Calculated properties

At the HSE06 level, ScLu$_{2}$AlO$_{6}$ (C2/m) (at the lattice parameters of ScIn$_{2}$AlO$_{6}$) shows a calculated min. direct gap of 5.672 eV.

According to r²SCAN, Ba$_{2}$La$_{2}$O$_{2}$S$_{3}$ (C2/m) has a lattice parameter a of 13.85 Å, a b lattice parameter of 4.227 Å, a lattice parameter c of 9.795 Å, a calculated density of 4.804 g cm⁻³, an average nearest-neighbor distance ⟨d$_{NN}$⟩ of 2.518 Å and a conventional unit cell angle β of 124.8 degrees.

According to OFR2, CrB-type zirconium monosilicide (biaxially strained by +2% in the (010) plane) has an average DOS within approximately ±0.2 eV of the Fermi level of 0.308 states/eV per atom, an E$_{strain}$ of 13.62 meV/atom and an average of the two in-plane principal stresses (tension taken as positive) of 6.061 GPa.

At the LDA level, Te4As3PI4 (P3m1) (+0.8% uniaxial strain along [1-100]) shows an E$_{strain}$ of 0.334 meV/atom and a σ (uniaxial, tension positive) of 0.482 GPa.

According to PBEsol, marcasite-type ruthenium diantimonide (Pnnm) has an atomic volume of 21 Å^3/atom. In experiments on it, the volume is 21.05 Å³/atom (diffraction).

At the WC level, Ta$_{4}$CoSi (I422) (remark: doubtful: it includes the strain energy of another functional's geometry) shows a formation energy of -0.5 eV per atom.

At the PBEsol level, zinc sulfide (P3m1) shows a minimum optical phonon frequency ω$_{min}$ at the Γ point (imaginary modes negative) of 33.10 cm⁻¹.

At the rVV10 level, SnIn$_{4}$Se$_{7}$ (P-3m1) shows a formation energy of -0.5 eV per atom.

At the LDA level, CFeMgNi2 (P4/mmm) (-1.5% uniaxial strain along [100], other dimensions held) shows a net spin moment of 0.0 μ_B/atom.

At the HSE06 level, Ca$_{3}$AlGa$_{2}$Si$_{2}$TaO$_{14}$ (C2) shows a calculated density of 4.408 g cm⁻³, an average nearest-neighbor distance ⟨d$_{NN}$⟩ of 1.806 Å, a lattice parameter a of 14.05 Å, a b lattice parameter of 8.088 Å, a lattice parameter c of 4.957 Å and a conventional unit cell angle β of 90.44 degrees.

At the PBEsol level, SnPb$_{3}$Te$_{4}$ (Pm-3m) shows a calculated density of 7.905 g cm⁻³, an average nearest-neighbor distance ⟨d$_{NN}$⟩ of 3.202 Å, a lattice parameter a of 6.405 Å, a mean Pb–neighbor distance (6 nearest neighbors) of 3.202 Å and a mean Sn–neighbor distance (6 nearest neighbors) of 3.202 Å.

According to PBEsol, hexagonal close-packed titanium (under uniaxial strain of -1% in the [11-20] direction) has an atomic volume of 17 Å^3/atom. As measured, unstrained Ti (P63/mmc) has a volume of 17.66 Å³/atom (diffraction).